Computed values

fcc lithium | BLYP | average DOS within approximately ±0.2 eV of the Fermi level 0.492 states/eV per atom | avg. Fermi velocity vF 7.904 10⁵ m/s | Drude ħω_p (rms average over x, y and z) 6.707 eV | orientation-averaged ρλ product 9.201 10⁻¹⁶ Ω m² | energy relative to bcc -6.48 meV per atom; vs measured: Li (Im-3m): plasma energy 6.4 eV (by fitting optical data)
1T-tantalum diselenide, -3% biaxial strain in the (0001) plane | PBE+D3(BJ) | lattice strain Δd/d0 of the (0001) planes 1.641 %
tetragonal lead titanate [P4mm] | GW (G₀W₀@PBE) | calculated lowest direct bandgap 3.799 eV
Lu2WTe6 [R-3], at 1.5 GPa | LAK | average DOS within approximately ±0.2 eV of the Fermi level 0.478 states/eV per atom
Mo₂SSe₂Te [P3m1] | rev-vdW-DF2 | mean atomic volume 20.9 Å³/atom
Fe6SnGe2Si3 [P3m1], +3.6% uniaxial strain along [0001] | r2SCAN meta-GGA | calculated band gap 0.00 eV
ordered Hg₀.₂₅Zn₀.₇₅S [Pm], at 4.5 GPa | HSE06@PBE | calculated band gap 2.42 eV
HfSnSe4 [P4/mmm], on the lattice of HfVSe4 | PBE+rVV10L | average DOS within approximately ±0.2 eV of the Fermi level 0.446 states/eV per atom
famatinite-type Cu₃AsSe₄, -0.75% biaxial strain in the (100) plane | DFT (PBE) | average DOS within approximately ±0.2 eV of the Fermi level 0.379 states/eV per atom | strain energy per atom 0.571 meV per atom | average in-plane stress (σxx + σyy)/2 (tensile > 0) -0.512 GPa
In2GaAlO6 [R3], -2.25% uniaxial strain along [1-100], other dimensions held | DFT (PBEsol) (remark: doubtful) | mh* (harmonic average over directions) 1.586 m_0
Pb2STe [P4/mmm] | DFT-LDA | mean atomic volume 28.6 Å³/atom
HfZrCN [P2/m], -1.5% uniaxial strain along [001], other dimensions held | DFT (PBEsol) | mean nearest-neighbour distance 2.269 Å | smallest first-neighbour distance of nitrogen 2.276 Å | distance from nitrogen to the furthest atom in its first coordination sphere 2.297 Å
chalcopyrite silver aluminum selenide [I4̄2d] | HSE06 hybrid DFT | calculated band gap 2.25 eV; vs measured: band gap 2.55 eV (chalcopyrite)
Ba2LaNbO6 [C2/m], +1.5% uniaxial strain along [001] | vdW-DF-cx | calculated band gap 3.04 eV
orthorhombic NiGe [Pnma], +0.8% uniaxial strain along [100] | DFT (PBEsol) | distance from nickel to the furthest atom in its first coordination sphere 2.769 Å | mean ε_trans -0.280 %
vanadium titanium zirconium nitride (VTi₂ZrN₄) [P2/m], +2% biaxial strain in the (010) plane | DFT (PBE) | net magnetic moment μ 0.11 μB per atom